First-principles data

TiZrHfS6 (R3) | DFT (LDA) | volume 19.7 A^3/atom
MnTe (P63/mmc), +2% biaxial strain in the (0001) plane | DFT (PBEsol) | volume 21.6 A^3/atom; vs measured: unstrained MnTe (Fm-3m): volume 26.73 Å³/atom (diffraction)
NiHI (P63/mmc), -1.5% [0001] uniaxial strain | PET-OMAD-S (machine-learned potential) | volume 16.7 A^3/atom
rock-salt InN (Fm-3m), at 6 GPa | GFN1-xTB (tight binding) | volume 13.7 A^3/atom; vs measured: InN (P63mc) at ambient pressure: volume 15.39 Å³/atom (diffraction)
Al4Ni2CoRu (R-3m), (0001) plane strained biaxially by +0.8% | PET-OMat-S (machine-learned potential) | volume 12.5 A^3/atom
MgB2C2 (Pnnm) | DFT (PBE) | volume 9.5 A^3/atom
Li6ZnCl8 (Fm-3m) | SevenNet-0 (machine-learned potential) | volume 18.2 A^3/atom
TiTaN2 (P-6) | DFT (PBE) | volume 11.0 A^3/atom
ordered HgS0.5Se0.5 (R3m) | DFT (r2SCAN) | volume 28.0 A^3/atom
Co4Sc4Ge7 (I4/mmm) | DFT (PBE) | volume 15.3 A^3/atom
ordered Ga0.5Al0.5P (P-4m2), (001) plane strained biaxially by +1% | DFT (LDA) | volume 20.2 A^3/atom
Pb2Ti3S2 (R-3m) | SevenNet-0 (machine-learned potential) | volume 20.5 A^3/atom
V2Ti (Fd-3m), -0.75% [111] uniaxial strain | PET-OMat-S (machine-learned potential) | volume 15.0 A^3/atom
ordered Cd0.5Zn0.5O (Cm) | DFT (PBE) | volume 14.4 A^3/atom
TiP (Fm-3m), relaxed from the rocksalt structure | DFT (PBEsol) | volume 15.0 A^3/atom
Ga3Fe14Sm2C2 (C2/m) | DFT (PBE) | volume 13.0 A^3/atom
NbTiHf2N4 (Imma), Imma chemical order, 46% hetero-pairs | DFT (PBE) | volume 11.0 A^3/atom
AlGaCu2O4 (P-3m1) | PBE+U | volume 11.0 A^3/atom
Ru5Nb2Ta2Ti (P4/mmm), at 7.5 GPa | DFT (r2SCAN) | volume 15.1 A^3/atom
Ta3N5 (Imm2), (001) plane strained biaxially by +1.5% | DFT (r2SCAN) | volume 11.8 A^3/atom; vs measured: unstrained Ta3N5 (Cmcm): volume 12.82 Å³/atom (diffraction)
Cs2SiF6 (Fm-3m), -2% [111] uniaxial strain | PET-MAD-S 1.6 (machine-learned potential) | volume 19.3 A^3/atom; vs measured: unstrained Cs2SiF6 (Fm-3m): volume 19.52 Å³/atom (diffraction)
4H-SiC (P63mc), (0001) plane strained biaxially by -1.6% | DFT (PBE) | volume 10.2 A^3/atom; vs measured: unstrained SiC (51-layer polytype, R3m): volume 10.34 Å³/atom (diffraction)
SnPb4Se5 (I4/mmm), (001) plane strained biaxially by -0.8% | DFT (PBEsol) | volume 27.6 A^3/atom
Pb2GeSiO8 (P3) | DFT (PBEsol) | volume 20.7 A^3/atom
VGe2Sb (R3m) | DFT (PBE) | volume 20.7 A^3/atom
Co4Fe3 (R-3m), +0.8% [11-20] uniaxial strain | MEAM (force field) | volume 11.5 A^3/atom
ordered Hf0.5Ti0.5O2 (I-4m2), (001) plane strained biaxially by +2.4% | DFT (r2SCAN) | volume 13.0 A^3/atom
In2PN (P3m1), at 1 GPa | PET-OMAD-S+D3(BJ) (machine-learned potential) | volume 19.5 A^3/atom
Se (Pm-3m) | DFT (PBEsol) | volume 21.6 A^3/atom; vs measured: Se (P21/c): volume 29.25 Å³/atom (150 K, diffraction)
Ni2NCl (P-4m2) | DFT (PBEsol) | volume 12.4 A^3/atom
Al2GaPAs2 (I-4m2), (001) plane strained biaxially by +3% | PBE+D3 | volume 23.0 A^3/atom
PbGeTi2O6 (I4mm) | DFT (PBE) | volume 14.0 A^3/atom